{"compound": "Ca5(PO4)3F", "space_group": "P63/m", "method": "r2SCAN", "lattice constant a [Å]": 9.357, "lattice constant c [Å]": 6.864, "expt.": "a = 9.367, c = 6.882 Å (fluorapatite, powder)"}
{"compound": "Nd2Ti2O7", "space_group": "P21", "method": "r2SCAN", "remark": "of the electrons alone, at long wavelengths", "refractive index": 2.25, "birefringence": 0.103}
{"compound": "ErAG garnet", "method": "HSE06+D3", "Debye temperature [K]": 646, "expt.": "Debye temperature 630 K"}
{"compound": "tetragonal Pb2CsBr5", "system": "on the r2SCAN+rVV10 structure", "method": "HSE06", "calculated band gap [eV]": 3.90, "expt.": "optical gap 3.4 eV (tetragonal layered, single crystal, UV-vis absorption)"}
{"compound": "trigonal Ca3Ga3TaSi2O14 (catangasite)", "space_group": "P321", "method": "HSE06", "calculated band gap [eV]": 5.87}
{"compound": "hexagonal Sn3Zr5", "space_group": "P6_3/mcm", "method": "PET-OMATPES (a learned potential that was trained on r2SCAN), at its own relaxed structure and not DFT's", "formation energy [eV/atom]": -0.63, "expt.": "formation enthalpy -569.6 kJ/mol, or -0.7379 eV/atom (direct synthesis calorimetry)"}
{"compound": "orthorhombic SmAlO3 (samarium orthoaluminate)", "space_group": "Pnma", "method": "HSE06+D3", "static dielectric constant": 17.7, "expt.": "static permittivity 20.22 (by microwave dielectric measurement, on a dense polycrystal)"}
{"compound": "full-Heusler GaVCo2", "method": "optB86b-vdW", "spin moment of Co [μB]": 0.92, "spin moment of V [μB]": 0.21}
{"compound": "HoRh2", "space_group": "Fd-3m", "method": "HSE06", "formation energy [eV/atom]": -0.88}
{"compound": "beta-disodium disulfide", "method": "HSE06", "calculated least direct gap [eV]": 2.36}
{"compound": "YPtSb", "space_group": "F-43m", "system": "on the r2SCAN structure", "method": "LAK", "calculated least direct gap [eV]": 0.61, "expt.": "band gap 0.16 eV (high-temperature resistivity)"}
{"compound": "orthorhombic VCuRb2S4", "space_group": "Fddd", "method": "r2SCAN0", "calculated band gap [eV]": 3.27}
{"compound": "hexagonal tetraphosphorus decaoxide", "space_group": "R3c", "method": "BEEF-vdW", "volume [Å³/atom]": 15.4, "expt.": "volume 14.48 Å³/atom (diffraction)"}
{"compound": "δ-AuSn", "space_group": "P63/mmc", "method": "HSE06+D3", "volume [Å³/atom]": 21.9, "expt.": "volume 22.35 Å³/atom (diffraction)"}
{"compound": "NbPt3", "space_group": "P21/m", "method": "vdW-DF2", "formation energy [eV/atom]": -0.62}
{"compound": "rhombohedral Sn2Na3ClF6", "space_group": "R-3c", "method": "PBEsol", "volume [Å³/atom]": 17.0}